First-principles data

Formula  Symmetry  Case  experiment  Method  Computed minimum direct band gap [eV]
trigonal Zn₂CdMg₃Se₆  P3m1, #156  -  -  r2SCAN meta-GGA  1.882
cubic TaPb₂ScO₆  -  -  -  PBE0  4.759
rhombohedral GeSi₄  R3̄m, #166  -  -  HSE06 hybrid DFT  2.020
monoclinic AlGaInAs₃  Cm, #8  -  -  PBE0@PBE  1.617
cubic titanium nitride fluoride (TiNF)  F4̄3m, #216  using the ZrNF cell parameters  -  GW (G₀W₀@PBE)  2.821
Rb4Ca3CdCl12  Im-3m  -  -  HSE06@PBE  6.216
Ga3PAs2  I-4m2  on the lattice of Al3PAs2  -  HSE06 hybrid DFT  1.736
orthorhombic calcium carbonate (CaCO₃)  Pnma, #62  +1.6% biaxial (001) strain at constant perpendicular cell length  -  HSE06@PBE  7.044
c-boron nitride  -  +1.5% (111) biaxial strain  BN (hexagonal layered, P63/mmc): smallest direct gap = 6.36 eV (film, 300 K, photocurrent excitation spectroscopy)  GW (G₀W₀@PBE)  10.69
Mo2SSe3  -  sheet, +1.6% biaxial strain in its plane  -  HSE06@PBE  1.749
cubic zinc(II) selenide  -  ε_[111] = -1%, uniaxial  unstrained ZnSe (F-43m): band gap = 2.7 eV (bulk)  GW (G₀W₀@PBE)  2.338
GaAl2As3  P3m1  -  -  optB88-vdW  0.857